DFT results

MoSiC2 (space group P-4m2), P_Mo, 1 of 8 replaced by MACE-MPA-0 (machine-learned potential) -> energy of substitution -0.21 eV
BiSbSe3, neutral Vac_Sb in a sheet, 35-atom supercell by WC -> work function φ 5.70 eV
epsilon-Ag3Sn (space group Pmmn), (100)-oriented surface, thickness t = 9.8 Å by WC -> density of states within about 0.2 eV of the Fermi energy 0.258 states/eV per atom
LiNbO2 (space group P63/mmc), F_O, 1 of 16 replaced by r2SCAN -> energy of substitution 1.94 eV
GeZnSnO4 (space group Imma) by optB88-vdW -> conduction-band effective mass 0.99 m0
TiCoNiSi6 (space group P3m1), neutral Vac_Ti, relative to the pure elements, supercell of 36 atoms by PBEsol -> formation enthalpy 3.02 eV
TiSn2S4Se2 (space group P-3m1), neutral Vac_S (next to 3 Sn), relative to the pure elements, supercell of 36 atoms by LDA (remark: doubtful: it includes the strain energy of another functional's geometry) -> formation enthalpy 1.92 eV
Hf2TiVN4 (space group P2/m), Sn_V, 1 of 4 replaced by PBE -> energy of substitution 5.25 eV
MgTi2O4 (space group I41/amd), neutral Vac_Mg, 28-atom supercell by PBEsol -> density of states within about 0.4 eV of the Fermi energy 0.493 states/eV per atom
HfSiO4 (space group F-43m), (110)-oriented surface, thickness t = 8.7 Å by LDA -> electron affinity 5.22 eV
SrCaO2 (space group P-6m2), (11-20) surface, 6.8 Å film by PBE+D3(BJ) (remark: doubtful: it includes the strain energy of another functional's geometry) -> γ_surf 1.30 J/m^2
VMoAs2 (space group P-3m1), (10-10)-oriented surface, thickness t = 11.4 Å by PBE -> calculated bandgap 0.00 eV
Ga3NAs2 (space group P3m1), (11-20) surface, 5.6 Å film by LDA -> γ_surf 0.58 J/m^2
SnSi (space group I-4m2), (100)-oriented surface, thickness t = 16.1 Å by RPBE -> density of states within about 0.2 eV of the Fermi energy 0.411 states/eV per atom
WMoSe3Te (space group C2/m), atomically thin sheet, 2 monolayers by r2SCAN -> ionization potential 4.64 eV
SiGe (space group P-6m2), (11-20)-oriented surface, 11.7 Å layer with hydrogen surface passivation by r2SCAN -> ionization potential 4.60 eV
Lu2O3 (space group R-3c) by r2SCAN+D3(BJ) -> one-third of the trace of the high-frequency dielectric tensor 3.979, mean long-wavelength refractive index 1.995, n_e − n_o -0.057 [measured: Lu2O3 (Ia-3): electronic permittivity 4, refractive index 1.93 (ceramic, at 532 nm)]
Ti2Pd3 (space group Cmcm) by EAM (force field) -> cell volume per atom 16.3 Å³ per atom [measured: volume 15.33 Å³/atom (diffraction)]
L12 PdAu3 (space group Pm-3m) by PBEsol (remark: doubtful: it includes the strain energy of another functional's geometry) -> enthalpy of formation -0.05 eV per atom [measured: PdAu3 (alloy, Fm-3m): formation enthalpy -0.082 eV/atom (298 K, direct reaction calorimetry)]
ilmenite MgSnO3 by PBE -> second-order elastic constant C44 65.83 GPa
NaCl-type CdTe by LDA (remark: doubtful: it includes the strain energy of another functional's geometry) -> enthalpy of formation -0.20 eV per atom [measured: CdTe (F-43m): formation enthalpy -92.47 kJ/mol, or -0.4792 eV/atom]
WGeSi (space group I4mm), (110)-oriented surface, thickness t = 4.6 Å by rev-vdW-DF2 -> work function φ 4.69 eV
PdNiGe2 (space group P21/m), (010)-oriented surface, thickness t = 3.5 Å by rev-vdW-DF2 (remark: doubtful) -> density of states within about 0.2 eV of the Fermi energy 0.632 states/eV per atom
NiFeSb (space group R3m), Co_Ni, 1 of 8 replaced by PBEsol (remark: doubtful: the moment doesn't fit the electron count, so bands are partly filled on this k-mesh) -> net μ_spin per cell 0.671 Bohr magnetons, highest spin magnetic moment among all atomic sites 2.923 Bohr magnetons